Compound & Space group & Case & Functional & Remark & Result & experiment \\
\hline
Hf2VC3 & I4/mmm & (001) slab, film 13.3 angstroms in thickness & DFT-LDA & doubtful: it includes the strain energy of another functional's geometry & surface formation energy 1.91 J/m² & - \\
HfTaS2Se2 & Cm & 2D slab, 1-layer slab & r2SCAN+rVV10 & doubtful & work function φ 4.97 eV & - \\
Y2NiIn & - & (110) film, about 7 Å thick (on the ordered crystal's own axes) & HSE & - & calculated band-gap energy 0.00 eV & - \\
Hf2GaC & P6_3/mmc & - & PET-OMat-S (machine-learned potential) & - & shear modulus (VRH average) 86.78 GPa; polycrystalline Young's modulus (Hill) 213.9 GPa; elastic modulus C11 261.8 GPa; elastic modulus C12 71.36 GPa; elastic modulus C13 84.38 GPa; elastic modulus C33 200.4 GPa & - \\
CdAl4As4Se & R3m & - & GGA-PBEsol & - & volume 23.7 Å3/atom & - \\
Ti4ZnGe7 & I-4m2 & neutral germanium-on-titanium antisite (10-fold site), pure-element reservoirs, 48-atom supercell & DFT-LDA & doubtful: it includes the strain energy of another functional's geometry & energy of formation 3.54 eV & - \\
Hf2Ge & I4/mcm & Ti substituting for Hf, 1 in 16 & rev-vdW-DF2 & - & DOS within ~0.4 eV of E_F 0.467 states/eV per atom & - \\
CoCuSn4 & P4/mmm & nickel dopant on a copper site, sublattice concentration 1/4 & GGA-PBEsol & - & substitutional energy -0.71 eV & - \\
RbLiWO4 & I-4 & neutral lithium vacancy, 28 atoms per supercell & r²SCAN & - & mean radial displacement of the defect's first coordination shell (positive outward) 0.268 angstrom; largest displacement magnitude among host-lattice atoms 0.365 angstrom & - \\
HfPd2Au & P4/mmm & (110) surface, 12.1 Å film & HSE12s & - & work function φ 4.53 eV & - \\
PdCoNiRhO6 & R3 & - & vdW-DF2 & doubtful: the gap is so narrow that the bands may be crossed or inverted & calculated band-gap energy 0.03 eV & - \\
Hf6Sn2Ge & - & slab model of the (10-10) surface, ~13 Å thick, indexed on the ordered crystal's axes, outermost Sn replaced by In & r²SCAN & - & DOS within ~0.2 eV of E_F 0.902 states/eV per atom & - \\
MgO & Fm-3m & - & DFT-LDA & - & volume 9.0 Å3/atom & volume 9.33 Å³/atom (diffraction) \\
Sc4HfRu & P4/mmm & - & GGA-PBEsol & without LO-TO splitting & highest phonon wavenumber at q = 0 (without LO–TO splitting) 289 cm-1 & - \\
antiperovskite Sc3InN & Pm-3m & - & r2SCAN+SOC & - & DOS within ~0.4 eV of E_F 0.458 states/eV per atom & - \\
Al4P3As & P3m1 & (11-20) slab, film 7.8 angstroms in thickness & DFT-LDA & - & electron affinity 4.11 eV & - \\
MnP-type palladium monosilicide & - & germanium dopant on a silicon site, sublattice concentration 1/16 & HSE & - & DOS within ~0.4 eV of E_F 0.223 states/eV per atom & - \\
Mg2Cd2S3Te & R3m & (11-20) slab, film 8.4 angstroms in thickness & GGA-PBEsol & - & surface formation energy 0.39 J/m² & - \\
Np4SO3 & Pm-3m & - & GGA-PBEsol & - & largest single-site spin moment (m_max) 3.157 μ_B & - \\
Cr2AlInSe6 & Cm & - & rev-vdW-DF2 & - & electron band mass 0.77 m_e & - \\
TiCu4 & I4/m & - & PET-OMAD-S (machine-learned potential) & - & E_form -0.09 eV/atom & TiCu4 (Pnma): formation enthalpy -27.65 kJ/mol, or -0.05731 eV/atom (calorimetry) \\
Ni2AgCuIn2 & P3m1 & - & HSE & - & calculated band-gap energy 0.00 eV & - \\
Zr5Ga2Sb & Fmmm & neutral Ga interstitial, 32-atom cell & r2SCAN-L & - & DOS within ~0.4 eV of E_F 0.967 states/eV per atom & - \\
BaRhPd2Ga4 & R-3m & - & GAM & - & DOS within ~0.2 eV of E_F 0.507 states/eV per atom & - \\
spinel ZnGa2O4 & Fd-3m & - & DSH & - & calculated largest energy gap near the Fermi level 5.527 eV; calculated energy gap between occupied and unoccupied states 5.527 eV & - \\
SnTe3 & P4/nmm & (100) slab, film 11.0 angstroms in thickness & GGA-PBEsol & - & surface formation energy 0.36 J/m² & - \\
K2NaIrH6 & Fm-3m & (110) surface, 5.7 Å film & MVS & - & electron affinity 1.01 eV & - \\
Co2PtNi2Al5 & - & slab model of the (101) surface, ~8 Å thick, indexed on the ordered crystal's axes, outermost Al replaced by Fe & GGA-PBEsol & - & mean nearest-neighbour distance 2.433 angstrom; height difference Δz between the highest and lowest atoms 7.738 angstrom; first-neighbor distance from a substitutional site to the film's host atoms 2.350 angstrom & - \\
Mg2Ag3In & P-3m1 & (10-10) slab, film 4.1 angstroms in thickness & HSE & - & DOS within ~0.2 eV of E_F 0.320 states/eV per atom & - \\
Pt6Ni5P & Immm & (010) surface, 10.4 Å film & HSE & - & magnetic moment 0.57 μ_B/atom & - \\
MgY2Cd4 & C2/m & - & r²SCAN & - & E_form -0.31 eV/atom & - \\
Mg3HfPd4 & P4/mmm & (110) slab, film 4.6 angstroms in thickness & r²SCAN & - & surface formation energy 1.28 J/m² & - \\